Simulation summary

K2S in Fm-3m, at 2 GPa | r2SCAN+D3(BJ) | cell volume per atom 30.3 Å³ per atom [experiment: K2S (Fm-3m) at ambient pressure: volume = 33.65 Å³/atom (diffraction)]
MgO (magnesium oxide) | DFT-PBEsol | cell volume per atom 9.3 Å³ per atom [experiment: volume = 9.35 Å³/atom (300 K, diffraction)]
hexagonal HfGeN2 in P-6m2 | DFT-r2SCAN | cell volume per atom 12.6 Å³ per atom
trigonal ordered Si0.5Ge0.5 in P-3m1 | GFN1-xTB (tight binding) | cell volume per atom 23.1 Å³ per atom
tetragonal IrAgNiAl3 in P4mm | DFT-PBE | cell volume per atom 14.2 Å³ per atom
trigonal CoIr2Al3 in P-3m1 | DFT (LDA) | cell volume per atom 12.5 Å³ per atom
rock-salt lanthanum monosulfide in Fm-3m, -1% biaxial strain in the (001) plane | optB88-vdW | cell volume per atom 25.2 Å³ per atom [experiment: unstrained LaS (Fm-3m): volume = 24.24 Å³/atom (diffraction)]
HfWAlC in P-6m2 | PET-OMAD-S (machine-learned potential) | cell volume per atom 14.4 Å³ per atom